DFT results

When monoclinic ReMo$_2$KTe$_3$ in P2$_1$/m, monoclinic is calculated with r²SCAN+rVV10, the volume is 26.0 Å³/atom. When YB2C2 in Pbam is calculated with r2SCAN meta-GGA, the net magnetic moment μ is 0.00 μB/atom. We ran HSE06 hybrid DFT on rhombohedral SnCaO$_3$ in R-3, rhombohedral and found that its computed lowest direct bandgap is 5.13 eV. When trigonal NiLi$_2$F$_6$ in P312, trigonal (temperature: 300) is calculated with Boltzmann equation in PET-MAD (on a structure that the potential relaxed and DFT didn't), the phonon mean-free-path at a normalised accumulated thermal conductivity of 0.5 at 300 K (Peierls–Boltzmann equation, ML interatomic potential) is 6.6 nm. We ran r²SCAN, from the Fermi surface on tetragonal Al$_8$CuPt$_3$ in I4/mmm, tetragonal and found that its mean plasma energy ħω_p is 7.03 eV. We ran r2SCAN meta-GGA on orthorhombic perovskite MgGeO$_3$ and found that its ρ is 5.25 g/cm3, its energy above the convex hull of competing phases is 100 meV/atom and its atomisation energy per atom is 5.07 eV/atom. As measured, MgGeO3 (ilmenite, R-3) has a density of 4.97 g/cm³. When rhombohedral GaLaO$_3$ in R-3c, rhombohedral is calculated with r2SCAN meta-GGA, the energy liberated by reaction with solid H2O is 0.21 eV per molecule. When RuRh3As12 in R-3 is calculated with PBEsol, quasi-harmonic to first order, the PBEsol coefficient of linear thermal expansion (CLTE) at 300 K, averaged over the three axes is 6.9 ×10⁻⁶ K⁻¹, the mean linear CTE (300–1000 K, PBEsol) is 7.5 ×10⁻⁶ K⁻¹, the mode-averaged Grüneisen parameter at 300 K calculated with the PBEsol functional is 1.32 and the PBEsol thermal pressure coefficient at 300 K is 2.70 MPa/K. When LiN3 in C2/m is calculated with r2SCAN meta-GGA, the E$_f$ is -0.16 eV/atom. We ran r²SCAN+rVV10 on KNaTe in Pnma and found that its volume is 33.2 Å³/atom. In the lab, it shows a volume of 33.78 Å³/atom (diffraction). When rhombohedral Sn$_4$Sb$_3$ in R-3m, rhombohedral is calculated with r²SCAN+rVV10, the volume is 29.0 Å³/atom. When cubic AlScLi$_2$ in Fm-3m, cubic is calculated with r2SCAN meta-GGA, the volume is 16.8 Å³/atom.